Simulation summary

β-NiH | GGA-PBEsol | cell length a: 3.671 Å | D_calc: 8.018 g/cm3 | ⟨d_NN⟩: 1.835 Å [measured: a = 3.74 Å (NaCl type)]
xenotime-type LuPO4 | GGA-PBEsol | cell length a: 6.795 Å | c-axis lattice parameter: 5.952 Å | D_calc: 6.524 g/cm3 | ⟨d_NN⟩: 1.665 Å | average distance from P to its 4 nearest neighbors: 1.548 Å [measured: a = 6.792, c = 5.955 Å (zircon), density 6.5 g/cm³ (single crystal, Ce-activated)]
α-CuGaO2 | GGA-PBEsol | cell length a: 2.974 Å | c-axis lattice parameter: 17.14 Å | D_calc: 6.271 g/cm3 | ⟨d_NN⟩: 1.882 Å [measured: a = 2.98, c = 17.1 Å (delafossite), density 6.034 g/cm³ (X-ray)]
rock salt ScN [Fm-3m] | GGA-PBEsol | cell length a: 4.472 Å | D_calc: 4.378 g/cm3 | ⟨d_NN⟩: 2.236 Å | average distance from Sc to its 6 nearest neighbors: 2.236 Å [measured: a = 4.44 Å (diffraction), density 4.21 g/cm³ (cubic, theoretical density)]
beta′-AgCd, at 3 GPa | GGA-PBEsol | cell length a: 3.276 Å | D_calc: 10.41 g/cm3 | ⟨d_NN⟩: 2.837 Å | min. Ag–1NN distance: 2.837 Å | longest center-to-vertex distance in the Ag coordination polyhedron: 2.837 Å | ΔV/V_0: -2.816 % [measured: AgCd (CsCl type, Pm-3m) at ambient pressure: a = 3.32 Å]
chalcopyrite LiGaTe2 [I-42d], at 0.5 GPa | GGA-PBEsol | cell length a: 6.278 Å | c-axis lattice parameter: 11.72 Å | D_calc: 4.770 g/cm3 | ⟨d_NN⟩: 2.638 Å | min. Te–1NN distance: 2.616 Å | longest center-to-vertex distance in the Te coordination polyhedron: 2.705 Å [measured: LiGaTe2 (chalcopyrite, I-42d) at ambient pressure: a = 6.338, c = 11.701 Å (300 K, powder XRD)]
layered LiRhO2 | GGA-PBEsol | cell length a: 3.047 Å | c-axis lattice parameter: 13.89 Å | D_calc: 6.326 g/cm3 | ⟨d_NN⟩: 2.079 Å [measured: a = 3.018, c = 14.2 Å (powder)]
cubic BaSnO3 [Pm-3m], at 20 GPa | GGA-PBEsol | cell length a: 3.990 Å | D_calc: 7.951 g/cm3 | ⟨d_NN⟩: 2.160 Å | min. O–1NN distance: 1.995 Å | longest center-to-vertex distance in the O coordination polyhedron: 1.995 Å | ΔV/V_0: -9.722 % [measured: BaSnO3 (cubic perovskite, Pm-3m) at ambient pressure: a = 4.115 Å; BaSnO3 (perovskite type, Pm-3m) at ambient pressure: density 7.232 g/cm³ (X-ray cell volume)]
antifluorite Li2Se [Fm-3m], at 6 GPa | GGA-PBEsol | cell length a: 5.723 Å | D_calc: 3.290 g/cm3 | ⟨d_NN⟩: 2.478 Å | min. Li–1NN distance: 2.478 Å | longest center-to-vertex distance in the Li coordination polyhedron: 2.478 Å | ΔV/V_0: -12.24 % [measured: Li2Se (antifluorite, Fm-3m) at ambient pressure: a = 6.002 Å; Li2Se (fluorite, Fm-3m) at ambient pressure: density 2.83 g/cm³ (X-ray)]
anatase TiO2 [I41/amd], at 5 GPa | GGA-PBEsol | cell length a: 3.760 Å | c-axis lattice parameter: 9.375 Å | D_calc: 4.003 g/cm3 | ⟨d_NN⟩: 1.917 Å | min. O–1NN distance: 1.917 Å | longest center-to-vertex distance in the O coordination polyhedron: 1.969 Å [measured: TiO2 (anatase, I41/amd) at ambient pressure: a = 3.785, c = 9.513 Å (powder, diffraction database), density 3.9 g/cm³ (specific gravity)]
rock salt YAs | GGA-PBEsol | cell length a: 5.749 Å | D_calc: 5.728 g/cm3 | ⟨d_NN⟩: 2.874 Å | min. Y–1NN distance: 2.874 Å | longest center-to-vertex distance in the Y coordination polyhedron: 2.874 Å [measured: a = 5.786 Å (NaCl type), density 5.59 g/cm³ (cubic)]
rock salt PbSe | GGA-PBEsol | cell length a: 6.106 Å | D_calc: 8.351 g/cm3 | ⟨d_NN⟩: 3.053 Å | average distance from Pb to its 6 nearest neighbors: 3.053 Å [measured: a = 6.14 Å (powder, X-ray diffraction), density 8.26 g/cm³ (rock salt)]
rutile SnO2 [P42/mnm], at 4 GPa | GGA-PBEsol | cell length a: 4.735 Å | c-axis lattice parameter: 3.210 Å | D_calc: 6.955 g/cm3 | ⟨d_NN⟩: 2.050 Å | min. O–1NN distance: 2.050 Å | longest center-to-vertex distance in the O coordination polyhedron: 2.064 Å [measured: SnO2 (P42/mnm) at ambient pressure: a = 4.737, c = 3.186 Å (diffraction); SnO2 (cassiterite, P42/mnm) at ambient pressure: density 7 g/cm³ (synthetic)]
NbVC [P3m1] | r²SCAN | cell length a: 3.017 Å | c-axis lattice parameter: 4.755 Å | D_calc: 6.904 g/cm3 | ⟨d_NN⟩: 2.090 Å
antifluorite Mg2Pb | GGA-PBEsol | cell length a: 6.828 Å | D_calc: 5.338 g/cm3 | ⟨d_NN⟩: 2.957 Å [measured: a = 6.85 Å (antifluorite), density 5.1 g/cm³ (antifluorite)]
GaBP2 [P-4m2], -1.5% biaxial strain in the (001) plane | GGA-PBEsol | cell length a: 3.418 Å | c-axis lattice parameter: 5.181 Å | D_calc: 3.908 g/cm3 | ⟨d_NN⟩: 2.086 Å | min. P–1NN distance: 2.021 Å | longest center-to-vertex distance in the P coordination polyhedron: 2.282 Å
rock salt TiN [Fm-3m] | r²SCAN | cell length a: 4.232 Å | D_calc: 5.420 g/cm3 | ⟨d_NN⟩: 2.116 Å | average distance from Ti to its 6 nearest neighbors: 2.116 Å [measured: a = 4.24 Å (fcc, bulk), density 5.43 g/cm³ (face-centred cubic)]
zinc blende BP [F-43m], at 5 GPa | GGA-PBEsol | cell length a: 4.479 Å | D_calc: 3.089 g/cm3 | ⟨d_NN⟩: 1.939 Å | min. B–1NN distance: 1.939 Å | longest center-to-vertex distance in the B coordination polyhedron: 1.939 Å | ΔV/V_0: -2.765 % [measured: BP (sphalerite, F-43m) at ambient pressure: density 2.9 g/cm³ (low-temperature form); BP (zincblende, F-43m) at ambient pressure: a = 4.538 Å (298 K)]
rutile GeO2 [P42/mnm] | GGA-PBEsol | cell length a: 4.430 Å | c-axis lattice parameter: 2.886 Å | D_calc: 6.135 g/cm3 | ⟨d_NN⟩: 1.885 Å | min. O–1NN distance: 1.885 Å | longest center-to-vertex distance in the O coordination polyhedron: 1.919 Å [measured: a = 4.395, c = 2.859 Å (rutile), density 6.24 g/cm³ (tetragonal)]
hexagonal Li3P, +1% biaxial strain in the (11-20) plane | GGA-PBEsol | cell length a: 4.230 Å | c-axis lattice parameter: 7.584 Å | D_calc: 1.473 g/cm3 | ⟨d_NN⟩: 2.473 Å | min. P–1NN distance: 2.430 Å | longest center-to-vertex distance in the P coordination polyhedron: 2.766 Å [measured: unstrained Li3P (Na3As type, P63/mmc): a = 4.273, c = 7.595 Å, density 1.43 g/cm³ (298 K)]
cubic SrF2 | GGA-PBEsol | cell length a: 5.767 Å | D_calc: 4.349 g/cm3 | ⟨d_NN⟩: 2.497 Å [measured: a = 5.8 Å (fluorite type), density 4.24 g/cm³ (293 K)]
IrAl3 [P63/mmc], -1.5% biaxial strain in the (0001) plane | r²SCAN | cell length a: 4.206 Å | c-axis lattice parameter: 7.780 Å | D_calc: 7.612 g/cm3 | ⟨d_NN⟩: 2.497 Å | min. Al–1NN distance: 2.428 Å | longest center-to-vertex distance in the Al coordination polyhedron: 2.766 Å [measured: unstrained IrAl3 (Na3As type, P63/mmc): c = 7.756 Å]
ScAuGe [P63mc], at 2.5 GPa | GGA-PBEsol | cell length a: 4.288 Å | c-axis lattice parameter: 6.713 Å | D_calc: 9.774 g/cm3 | ⟨d_NN⟩: 2.643 Å | min. Au–1NN distance: 2.558 Å | longest center-to-vertex distance in the Au coordination polyhedron: 2.813 Å [measured: ScAuGe (P63mc) at ambient pressure: a = 4.308 Å (Guinier powder X-ray diffraction)]
InAlN2 [R3m] | GGA-PBEsol | cell length a: 3.301 Å | c-axis lattice parameter: 16.39 Å | D_calc: 5.468 g/cm3 | ⟨d_NN⟩: 1.951 Å | min. N–1NN distance: 1.861 Å | longest center-to-vertex distance in the N coordination polyhedron: 2.174 Å